- orthorhombic PtSi in Pnma: DFT (PBEsol) mean atomic volume 14.9 Å^3/atom; vs expt.: volume 14.95 Å³/atom (diffraction)
- tetragonal BaCrS2 in P4/nmm, Fe-on-Cr substitution (FeCr), substitution level 1/8: DFT (PBEsol) total magnetization of the cell 0.000 μ_B, largest local spin magnetic moment μ_spin 3.119 μ_B
- tetragonal NpRu2Si2(100) surface in I4/mmm, slab thickness = 4.1 Å: PBEsol+SOC (remark: doubtful: differences from other cells or methods may come from unequal k-meshes, smearings or other settings) DOS within ~0.2 eV of EF 1.722 states/eV per atom, largest local spin magnetic moment μ_spin 3.136 μ_B, highest atom-resolved orbital moment mL in absolute value 3.218 μ_B
- Sn3TeSe8, sheet: DFT (r2SCAN) ionization energy 5.78 eV
- TiWNi2Si2 in P21/m, (010) surface, 3.6 Å film: HISS DOS within ~0.2 eV of EF 0.355 states/eV per atom
- monoclinic Rb2CoI4 in P21/m: GW (G0W0 from r2SCAN) computed maximum bandgap in the neighbourhood of the Fermi energy 3.728 eV, computed energy gap between occupied and unoccupied states 3.728 eV
- cubic CaIrP in P213: HSE12s DOS within ~0.4 eV of EF 0.183 states/eV per atom
- rhombohedral Bi2S2Te in R3m, sheet, 1L: GW (G0W0 from r2SCAN) computed direct gap Eg,dir 2.066 eV
- tetragonal Ru3CoAl4(100) surface in I4/mmm, slab thickness = 4.2 Å: r2SCAN+rVV10 work function Φ 4.75 eV
- orthorhombic AuSb in Pnma, In-on-Sb substitution (InSb), substitution level 1/16: SevenNet-l3i5 (machine-learned potential) substitution energy -0.37 eV
- monoclinic Ta2Te3 in P21/m, sheet, 1L: r2SCAN+D3(BJ) cleavage energy 0.46 J m-2
- trigonal Sc3Ag4Ge2 in P31m: DFT (r2SCAN) a-axis lattice constant 6.991 Å, c-axis lattice parameter 3.987 Å
- tetragonal Rh5Pt2(101) surface in I4/mmm, slab thickness = 8.0 Å: r2SCAN+SOC (remark: doubtful: it includes the strain energy of another functional's geometry) surface energy γ 2.46 J m-2
- triclinic Cd2Zn5Te7 in P1, Al-on-Zn substitution (AlZn) (site 2 of 5), substitution level 1/10: hybrid DFT (HSE06) computed maximum bandgap in the neighbourhood of the Fermi energy 1.741 eV, computed energy gap between occupied and unoccupied states 0.000 eV
- rhombohedral Ta4C2N in R-3m: DFT (PBEsol) DOS within ~0.2 eV of EF 0.305 states/eV per atom
- tetragonal Co3Si(100) surface in I4/mmm, slab thickness = 7.1 Å: BLYP magnetic moment per atom 0.82 μ_B/atom
- trigonal InAlAsSb(11-20) surface in P3m1, slab thickness = 8.6 Å: DFT (r2SCAN) ionization energy 5.19 eV
- tetragonal YAuO in P4/nmm: r2SCAN+rVV10 mean atomic volume 17.5 Å^3/atom
- monoclinic MoRuNi(010) surface in P21/m, slab thickness = 6.3 Å: DFT (PBEsol) computed Eg 0.00 eV
- hexagonal Sr3RhN3(0001) surface in P63/m, slab thickness = 7.9 Å: hybrid DFT (HSE06) computed Eg 0.00 eV
- RhCu2Al3 in P-3m1, (11-20) surface, 8.4 Å film: DFT (PBEsol) surface energy γ 1.48 J m-2
- tetragonal YZr2Pd9 in P4/mmm, neutral Pd vacancy defect (VPd) (site 2 of 4), 24-atom host supercell, chemical potentials taken from the elemental phases: optB88-vdW (remark: doubtful: it includes the strain energy of another functional's geometry) energy of formation 2.16 eV
- Zr3AlC2 MAX phase, Ru-on-Al substitution (RuAl), substitution level 1/6: r2SCAN+SOC (remark: doubtful: it includes the strain energy of another functional's geometry) substitution energy 1.08 eV
- tetragonal CaMgP in I4/mmm: DFT (LDA) K0 64 GPa